Simulation summary

compound & space group & case & functional & remark & result & measured \\
\hline
ordered Sc$_{0.8}$In$_{0.2}$N & #71 & - & SevenNet-0+D3(BJ) (machine-learned potential) & - & bulk elastic modulus 193 GPa & - \\
copper (Cu) & #225 & (110) surface, slab thickness = 3.8 Å & DFT (PBEsol) & - & specific surface energy 1.9 J/m^2 & Cu (Fm-3m): mean surface energy 1.78 J/m² \\
MoSeTe & #187 & Cl at the Se position (Cl$_{Se}$), 1/8 substitution & rev-vdW-DF2 & - & lattice parameter along the a axis 3.424 Å; lattice parameter c 13.48 Å; mean distance between the dopant and its 3 nearest neighbours 2.544 Å; relative change in volume per atom 0.061 % & - \\
Al$_6$Sb$_5$As & #6 & Ge at the Sb position (Ge$_{Sb}$) (site 2 of 5), 1/10 substitution & PET-OMat-S (machine-learned potential) & - & substitution energy E$_{sub}$ 0.6 eV & - \\
gamma-germanium nitride & - & S at the N position (S$_{N}$), 1/16 substitution & DFT (PBE) & - & substitution energy E$_{sub}$ 2.2 eV & - \\
(010)-oriented ordered Hf$_{0.5}$Ti$_{0.5}$Si surface & #11 & slab thickness = 5.5 Å & r2SCAN meta-GGA & - & work function Φ 3.9 eV & - \\
(100)-oriented LiFeP surface & #129 & slab thickness = 5.5 Å & DFT (PBEsol) & doubtful & average nearest-neighbor distance 2.290 Å; separation of the film's two opposite outermost atomic planes 3.704 Å; minimum interatomic distance 2.128 Å & - \\
SrMn$_2$O$_4$ & #15 & Zn at the Mn position (Zn$_{Mn}$) (site 1 of 2), 1/8 substitution & PBE+U & - & total magnetic moment per cell 3.004 μB; largest atomic spin magnetic moment 3.786 μB & - \\
GeTe & - & sheet & DFT-LDA & - & E$_{vac}$ − E$_{CBM}$ 3.7 eV & - \\
InGaZnO4 & R3m & neutral Zn vacancy, 28-atom cell & DFT (PBEsol) & - & calculated largest spacing between adjacent energy levels near the Fermi level 1.412 eV; calculated electronic gap between occupied and empty levels 0.016 eV & undoped InGaZnO4 (R-3m): band gap 3.27 eV (powder, optical gap) \\
ordered W$_{0.5}$Mo$_{0.5}$Te$_2$ & #8 & freestanding sheet, 2 monolayers & RPBE & doubtful & E$_{vac}$ − E$_{VBM}$ 4.6 eV & - \\
(10$\bar{1}$0)-oriented Sn$_3$SeTe$_2$ surface & #164 & slab thickness = 3.8 Å & DFT (PBEsol) & - & average nearest-neighbor distance 2.857 Å; separation of the film's two opposite outermost atomic planes 2.082 Å; minimum interatomic distance 2.810 Å & - \\
CoCrFeO4 & Imma & - & rigid-ion Morse (force field) & not the ground state & average volume per atom 10 A^3/atom & - \\
Fe2Co & - & (010) film, about 8 Å thick ({110} on the underlying cubic axes), with Cu for the outermost Fe & DFT (PBEsol) & - & average nearest-neighbor distance 2.378 Å; separation of the outermost nuclei along the surface normal 6.027 Å; nearest-neighbour separation between a substitutional atom and the host film 2.429 Å & - \\
cesium triiodide (CsI$_3$) & #62 & (001) surface, slab thickness = 10.5 Å & HSE06 hybrid DFT & - & E$_{vac}$ − E$_{VBM}$ 6.8 eV & - \\
potassium bismuth sulfide (KBiS$_2$) & #166 & Cl at the S position (Cl$_{S}$), 1/14 substitution & HSE06 hybrid DFT & doubtful & total magnetic moment per cell 1 μB & - \\
SiAs$_2$O$_7$ & #14 & - & MACE-MPA-0 (machine-learned potential) & - & Debye temperature (elastic) 584.2 K & - \\
CoAuSi$_2$ & #31 & neutral Au vacancy (V$_{Au}$), 32-atom supercell, elemental reference states & DFT (PBEsol) & - & E$_{form}$ 0.0 eV & - \\
NbNO & I41md & (110) surface, 5.6 Å film & DFT (PBE) & - & E$_{vac}$ − E$_{VBM}$ 6.4 eV & - \\
YNbO4 & P21 & - & DFT (PBE) & - & bulk elastic modulus 131 GPa & - \\
ZnTe & F-43m & (110) surface, 8.6 Å film & HSE06 hybrid DFT & - & calculated E$_g$ 2.8 eV & bulk ZnTe (F-43m): band gap 2.3 eV (300 K) \\
rhombohedral boron nitride & - & freestanding sheet, 2 monolayers & DFT-LDA & - & calculated E$_g$ (direct) 4.420 eV & BN (hexagonal (h-BN), P63/mmc): smallest direct gap 6.4 eV (film, 300 K, photocurrent spectroscopy) \\
(010)-oriented TaWMo surface & #42 & slab thickness = 9.2 Å & DFT (PBEsol) & doubtful: it includes the strain energy of another functional's geometry & specific surface energy 3.1 J/m^2 & - \\
Si$_5$C & #187 & Sn at the Si position (Sn$_{Si}$) (site 3 of 5), 1/30 substitution & r2SCAN meta-GGA & - & N(E) within ~0.4 eV of E$_F$ 0.131 states/eV per atom & - \\